Within DFT-LDA, LaSF (P4/nmm) (+1.5% biaxial strain in the (001) plane) is found to have an atomic volume of 18.4 Å^3/atom. Experimentally, unstrained LaSF (P4/nmm) has a volume of 18.96 Å³/atom (diffraction).
Within r2SCAN meta-GGA, Ca₂N (dicalcium nitride) (R-3m) is found to have a unit-cell edge length a of 3.590 Å, a unit-cell edge length c of 19.31 Å, a crystal density of 2.176 g/cm^3 and an average nearest-neighbour interatomic distance of 2.418 Å. As measured, it has a = 3.624, c = 19.1 Å (powder diffraction).
ZnCdC₂O₆ (R-3) was studied in DFT (PBEsol), where its birefringence (ne − no) equals -0.255.
NaCl-type lithium iodide (under biaxial strain of -1.5% in the (001) plane) was studied in DFT-LDA, where its conduction-band effective mass equals 0.57 mₑ.